Relaxed structures from a DFT study of interstitial P in TiO2 (I41/amd)

They can include metastable forms and reference structures, such as a clean host or a free molecule. Learned potentials proposed many of the starting structures, and made any amorphous part.

A periodic cell (O48PTi24, charge +3), relaxed in r2SCAN with forces of up to 0.30 eV/Å left:
73
Lattice="0 0 9.58 -7.5551 7.5551 0 -9.4438 -1.8888 4.79" pbc="T T T"
Ti -7.568 6.757 1.119
Ti -3.772 2.832 1.161
O -5.653 2.841 1.575
O -9.404 6.584 1.644
O -7.553 2.891 3.132
O -3.788 2.707 3.18
O -11.329 6.7 3.179
O -7.543 6.69 3.362
Ti -5.648 -0.975 3.548
Ti -9.436 2.76 3.539
Ti -5.7 2.747 3.552
Ti -9.531 6.426 3.612
O -9.304 0.934 3.921
O -1.465 0.932 3.859
O -5.752 0.914 3.969
O -13.202 4.718 3.962
O -9.427 4.659 3.967
O -5.611 4.659 3.95
O -9.847 -0.924 5.226
O -5.679 -0.96 5.527
O -9.56 6.613 5.515
O -13.255 2.837 5.561
O -9.45 2.783 5.551
O -5.734 2.812 5.557
Ti -9.473 0.843 5.891
Ti -5.724 0.908 5.945
Ti -13.231 4.723 5.948
Ti -1.944 0.936 5.979
Ti -9.451 4.641 5.988
Ti -5.662 4.677 5.992
O -3.831 0.958 6.328
O -7.617 0.863 6.408
O -11.317 1.006 6.416
O -11.343 4.701 6.372
O -15.149 4.778 6.404
O -7.555 4.8 6.35
O -1.908 0.953 7.84
O -9.433 4.73 7.939
O -5.659 4.679 7.938
P -9.428 -0.973 7.971
O -5.677 0.882 7.962
O -13.209 4.825 7.962
O -9.451 0.822 8.11
Ti -3.783 0.975 8.334
Ti -7.542 4.81 8.343
Ti -11.445 1.118 8.378
Ti -7.473 1.123 8.402
Ti -14.99 4.537 8.382
Ti -11.3 4.802 8.352
O -7.968 -0.947 8.674
O -11.349 2.888 8.744
O -7.577 2.895 8.741
O -7.44 6.639 8.726
O -3.757 2.831 8.761
O -11.262 6.643 8.762
O -11.433 0.926 10.292
O -7.445 0.93 10.296
O -3.739 0.956 10.324
O -15.005 4.731 10.294
O -11.296 4.733 10.347
O -7.575 4.777 10.342
Ti -11.286 6.642 10.737
Ti -7.504 -0.943 10.774
Ti -11.332 2.862 10.778
Ti -7.546 2.935 10.764
O -9.44 -0.94 11.044
O -5.617 -0.954 11.127
O -9.436 2.762 11.132
O -13.216 2.832 11.162
O -7.537 -0.973 12.665
O -11.32 2.81 12.734
Ti -9.426 -0.936 12.98
Ti -13.216 2.831 13.145
